With optB86b-vdW, we obtain for silver hexaselenohypodiphosphate (R3̄) a formation energy from the elements of 0.0 eV per atom. Calculations on AgAuCl₂ (P4₁22) with HSE06 hybrid DFT yield a calculated electronic band gap of 2.6 eV. Calculations on CaUF6 (P-6m2) with r2SCAN meta-GGA yield a formation energy from the elements of -4.1 eV per atom. Calculations on Th2VS5 (Pbam) with r2SCAN meta-GGA yield a bulk modulus K of 82 GPa. Calculations on actinium(III) bromide (P6₃/m) with r2SCAN meta-GGA yield a volume of 34 Å^3/atom. Experimentally, it has a volume of 33.06 Å³/atom (diffraction). With r2SCAN meta-GGA, we obtain for LiSc2Ga (Fm-3m) a highest magnetic moment on any atom of 0.11 μB, a μ_0M_s of 0.06 T, an abs(P(E_F)) of 15 % and an energy of the lowest non-ferromagnetic order relative to the ferromagnetic state of 1 meV per magnetic atom. With HSE06 hybrid DFT, we obtain for CoDy₂O₆Tc (P2₁/c) (remark: 4f levels left out) a calculated electronic band gap of 0.9 eV. Calculations on Mn₃O₈Si (P2) with r2SCAN+U yield a formation energy from the elements of -2.1 eV per atom. With HSE06 hybrid DFT, we obtain for I₄Te₃Zr₂ (Cm) a calculated lowest direct bandgap of 1.95 eV. Calculations on LuHO (P4/nmm) with r2SCAN meta-GGA yield a calculated lowest direct bandgap of 3.65 eV. With r2SCAN meta-GGA, we obtain for CoNiO₂ (P4/mmm) a volume of 9 Å^3/atom. With DFT (PBE), we obtain for LiO₆Si₂V clinopyroxene (C2/c) a volume of 11 Å^3/atom. Measurements on it find a volume of 10.33 Å³/atom (293 K, diffraction).